DFT results

Crystal	Space group	Case	Method	Remark	Result	measured
Ni3FeZr8	P422	-	r²SCAN	-	formation energy from the elements -0.2 eV atom⁻¹	-
half-Heusler ZrIrAs	F-43m	-	r²SCAN	-	ρ_calc 10.35 g/cm3; mean NN distance 2.653 Å; lattice parameter a 6.126 Å; mean Zr-site bond distance (CN = 4) 2.653 Å	-
TlYGeI6	P312	-	SevenNet-l3i5 (machine-learned potential)	-	bulk modulus 12 GPa	-
In3BN2P2	P-4m2	-	r²SCAN	-	mean density of states in a window of roughly ±0.2 eV centred on EF 0.096 states/eV per atom	-
Cu4In3GaO8	P-3m1	-	GGA-PBEsol	-	bulk modulus 139 GPa	-
Ag2GeS3	Cmc21	-	r²SCAN	-	calculated energy band gap 0.9 eV	band gap 1.98 eV (optical absorption edge)
TiV5Al2C4	P3m1	-	r²SCAN	-	ρ_calc 5.015 g/cm3; mean NN distance 2.142 Å; lattice parameter a 2.938 Å; lattice constant c 17.93 Å; mean distance between the V site and its first-shell neighbors 2.048 Å	-
Fe6BSiGe	P-6	-	GGA-PBEsol	-	average volume per atom 11 A^3/atom	-
Al2ScGaN4	Cm	-	r²SCAN	-	harmonic mean of the directional hole effective masses 0.667 m₀; highest phonon frequency at q = 0 for the cell used in the calculation 734.2 1/cm; formation energy referenced to the C2/m phases of GaAl3N4 and GaSc3N4 51.14 meV atom⁻¹	-
CaSnO3	R-3	-2% biaxial strain in the (0001) plane	DD-RSH-CAM	-	calculated min. direct gap 6.967 eV	-
Zn5Hg3S5Se3	P3m1	-	PET-OMAD-S (machine-learned potential)	-	formation energy from the elements -0.5 eV atom⁻¹	-
TiVSiC3	P3m1	at 1.5 GPa	PET-OMat-S (machine-learned potential)	without LO-TO splitting	highest-frequency Γ mode without LO–TO splitting 772 1/cm	-